PET-OMat-S (machine-learned potential) run on PbVGe2 (P4/mmm) finished: formation enthalpy = 0.50 eV atom⁻¹
r²SCAN run on Zr2SnPtS8 (C2/m) finished: computed band gap = 0.79 eV
PBE+D3(BJ) run on In3GaTeSe3 (Cm), uniaxial [001] strain of -1% finished: longest center-to-vertex distance in the Ga coordination polyhedron = 2.659 Å, mean ε_trans = 0.290 %
PET-OMAD-S (machine-learned potential) run on ordered NiSi0.25Ge0.75 (Pm), (001) in-plane biaxial strain of +2% finished: mean atomic volume = 13.0 Å^3/atom
SevenNet-l3i5 (machine-learned potential) run on NbMnCoIn (F-43m) finished: mean atomic volume = 14.8 Å^3/atom
GGA-PBE run on NiO, 2D form finished: WF = 4.92 eV
GGA-PBEsol run on VNiCu (Imm2), uniaxial [001] strain of +3% finished: a-axis lattice constant = 2.514 Å, lattice parameter b = 3.549 Å, cell length c = 7.745 Å, ρ = 8.323 g cm⁻³, average nearest-neighbor distance = 2.514 Å, shortest bond length from Ni to its first coordination sphere = 2.513 Å
rev-vdW-DF2 run on Mg2SnGeO4 (Cm), uniaxial [100] strain of -2% finished: a-axis lattice constant = 4.295 Å, lattice parameter b = 4.343 Å, cell length c = 11.06 Å, ρ = 4.893 g cm⁻³, average nearest-neighbor distance = 2.059 Å, shortest bond length from Ge to its first coordination sphere = 1.924 Å
GGA-PBEsol run on Cd2InAl3O8 (Cm), (001) in-plane biaxial strain of +4.5% finished: m_e* = 0.24 m_0
SevenNet-0 (machine-learned potential) run on Zr4Co7Ge6 (Im-3m), +1.2% biaxial strain in the (111) plane finished: total energy per atom referenced to zero strain = 3.004 meV per atom, ⟨σ_∥⟩ (tension positive) = 2.693 GPa
HSE06@PBE run on CaCdAsI (Pmm2), uniaxial [001] strain of +3% finished: computed band gap = 1.62 eV
CHGNet 0.3.0 (machine-learned potential) run on ordered Ge0.5Si0.5O2 (C2) finished: mean atomic volume = 16.9 Å^3/atom
MACE-MPA-0 (machine-learned potential) run on ZrSi5N8 (Pm) finished: lowest optical-branch frequency at the BZ center (negative for an imaginary mode) = 40.10 cm⁻¹
GGA-PBE run on MgSiO3 (R3c), (0001) in-plane biaxial strain of +2.4% finished: directional harmonic mean hole mass ⟨1/m_h*⟩⁻¹ = 1.880 m_0, total energy per atom referenced to zero strain = 15.39 meV per atom, ⟨σ_∥⟩ (tension positive) = 11.86 GPa
GGA-PBEsol run on GaAl2AsSb2 (Imm2), at 3 GPa (remark: without LO-TO splitting) finished: top zone-centre optical mode = 369 cm⁻¹
GGA-PBE run on Cs2SiBrI5 (I4mm) (remark: without LO-TO splitting) finished: top zone-centre optical mode = 302 cm⁻¹
GGA-PBE run on InGaAlSb3 (P3m1) (remark: doubtful) finished: c44 = 21.55 GPa, VRH Poisson's ratio = 0.289, empirically estimated Vickers hardness = 3.219 GPa, longitudinal sound velocity v_l (polycrystalline) = 3.832 km/s, polycrystalline transverse sound velocity = 2.088 km/s, Debye temperature from elastic constants = 216.9 K
LDA run on rutile ZnF2 (P42/mnm), +3% uniaxial strain along [001] finished: mean atomic volume = 11.2 Å^3/atom [lab value: unstrained ZnF2 (P42/mnm): volume 11.55 Å³/atom (diffraction)]
LDA run on TiWS3Te (P3m1) finished: magnetic moment per atom = 0.00 μB/atom
SevenNet-l3i5 (machine-learned potential) run on Na2H2OS (Pm) (remark: doubtful: it relaxed to a cell whose proportions differ from the given one's by over 8%) finished: formation enthalpy = -0.96 eV atom⁻¹
PET-OMat-S (machine-learned potential) run on MoNiCu (P3m1) finished: lowest optical-branch frequency at the BZ center (negative for an imaginary mode) = 100.5 cm⁻¹
GGA-PBEsol run on TaSi2CGe2 (P3m1), at 3 GPa (remark: doubtful: the cells may differ in a second way, such as a distortion that only some of them made, so their differences needn't come from the stated change) finished: a-axis lattice constant = 2.984 Å, cell length c = 11.63 Å, ρ = 7.298 g cm⁻³, average nearest-neighbor distance = 2.208 Å, shortest bond length from Ge to its first coordination sphere = 2.404 Å, longest center-to-vertex distance in the Ge coordination polyhedron = 2.688 Å
optB88-vdW run on Ti2SiGe (P-6m2), -2.4% biaxial strain in the (0001) plane finished: lowest optical-branch frequency at the BZ center (negative for an imaginary mode) = 167.8 cm⁻¹
GGA-PBE run on InOF (Fddd), (010) in-plane biaxial strain of +1.5% finished: longest center-to-vertex distance in the F coordination polyhedron = 2.153 Å, out-of-plane strain normal to (010) = -1.489 %
GGA-PBE run on Cd3Sn5Se8 (Fmm2) (remark: doubtful) finished: electronic DOS in a window of about ±0.4 eV centered on the Fermi energy = 0.207 states/eV per atom
SevenNet-l3i5 (machine-learned potential) run on Mg14AgSb (P-6m2), uniaxial [0001] strain of -1% finished: total energy per atom referenced to zero strain = 0.209 meV per atom, applied uniaxial stress (σ > 0 for tension) = -0.274 GPa
GGA-PBEsol run on SnSi5C6 (R3), (0001) in-plane biaxial strain of -1.6% finished: a-axis lattice constant = 5.378 Å, cell length c = 15.60 Å, ρ = 4.223 g cm⁻³, average nearest-neighbor distance = 1.885 Å, shortest bond length from Sn to its first coordination sphere = 2.094 Å, longest center-to-vertex distance in the Sn coordination polyhedron = 2.099 Å
GFN1-xTB (tight binding) run on 3R-MoS2, (0001) in-plane biaxial strain of -0.75% (remark: doubtful: it relaxed to a cell whose proportions differ from the given one's by over 8%) finished: mean atomic volume = 17.6 Å^3/atom [lab value: unstrained MoS2 (R3m): volume 17.61 Å³/atom (diffraction)]
HSE run on rhombohedral BaTiO3 (R3m), +0.8% biaxial strain in the (10-10) plane finished: computed min. direct gap = 4.612 eV [lab value: unstrained BaTiO3 (P4mm): smallest direct gap 3.05 eV (298 K, optical absorption)]
GGA-PBEsol run on ScIn2GaO6 (R3), uniaxial [1-100] strain of +2% finished: m_e* = 0.28 m_0
GGA-PBEsol run on Zn2SnO4 (Pbam) finished: mean atomic volume = 11.6 Å^3/atom
GGA-PBE run on ScIn3O6 (R3), ε_biax = +1.6% in the (0001) plane, all other strains zero finished: average nearest-neighbor distance = 2.148 Å, shortest bond length from Sc to its first coordination sphere = 2.112 Å, longest center-to-vertex distance in the Sc coordination polyhedron = 2.229 Å